rhombohedral Br3Cr
functional: vdW-DF2
volume: 28.9 A^3/atom
lab value: volume = 25.74 Å³/atom (diffraction)

tetragonal N8SiTi5 (I-4), neutral N_{i} defect, simulation box of 28 atoms
functional: GGA-PBE
largest atomic spin magnetic moment: 0.201 μ_B

monoclinic AsGaInSb (Pm)
functional: PBEsol+D3(BJ)
remark: doubtful: it includes the strain energy of another functional's geometry
formation enthalpy: -0.09 eV/atom

ZrMoN2 (P3m1), neutral Mo vacancy, under -0.5% of biaxial strain in the (0001) plane (on the ordered crystal's own axes), 36-atom cell
functional: DFT-LDA
density of electronic states g(E) within roughly 0.4 eV on either side of the Fermi level: 0.463 states/eV per atom

Cr2Se6SiSn, freestanding sheet
functional: r2SCAN+rVV10
largest atomic spin magnetic moment: 2.970 μ_B

trigonal CGeSi2 (P3m1), neutral V_{Si} defect (next to 3 C), 32 atoms per supercell, pure elements as reference
functional: PET-OMat-S (machine-learned potential)
formation energy E_f: -0.84 eV

trigonal STeTi (P3m1), freestanding sheet, 2 ML
functional: PBE+D3(BJ)
density of electronic states g(E) within roughly 0.2 eV on either side of the Fermi level: 0.444 states/eV per atom

(100)-oriented monoclinic Fe2GeSi surface (P21), d_slab = 13.7 Å
functional: MACE-MPA-0 (machine-learned potential)
surface energy σ: 1.56 J/m2

fcc Ti, Hf_{Ti} defect, on 1 of 27 sublattice sites
functional: PET-OMat-S (machine-learned potential)
substitutional energy: 0.23 eV

2H-CuAlO2 (P63/mmc), neutral Al vacancy, 32-atom cell
functional: GGA-PBEsol
average outward breathing displacement of the defect's nearest neighbours: 0.134 angstrom
maximum host-atom displacement: 0.135 angstrom

AuHf2, film with its surfaces parallel to the (001) planes, thickness of about 12 Å, with substitution of the outermost Hf by Mn
functional: r²SCAN
total magnetic moment per atom: 1.59 Bohr magnetons per atom

trigonal HfPtSe6Sn (P3m1), neutral V_{Sn} defect, 36 atoms per supercell, pure elements as reference
functional: PBE+D3(BJ)
formation energy E_f: 3.70 eV